copper by revTPSS -> density of states within about 0.2 eV of the Fermi level 0.292 states/eV per atom, mean Fermi velocity 11.05 10⁵ m/s, shear modulus (Hill average) 66.78 GPa, Young's modulus (Hill average) 178.1 GPa, elastic constant C11 222.2 GPa, elastic constant C12 156.1 GPa [expt.: shear modulus = 48.3 GPa (293 K, 99.9% purity), Young's modulus = 125 GPa (annealed), C11 = 170 GPa (single crystal, 300 K, ultrasonic pulse-echo), C12 = 121.4 GPa (fcc)]
monoclinic TiZrHf<sub>2</sub>N<sub>4</sub> in No. 10, (001) biaxial strain, ε = -1.5% by PET-OMat-S (machine-learned potential) -> volume 11.2 Å³ per atom
hexagonal WZrC<sub>2</sub> in No. 187, +2% (0001) biaxial strain, out-of-plane dimension fixed by PET-OMat-S (machine-learned potential) -> lowest optical phonon at the zone centre (negative if imaginary) 127.0 cm⁻¹
CuPt-ordered In<sub>2</sub>AsSb by PET-OMat-S (machine-learned potential) -> volume 33.1 Å³ per atom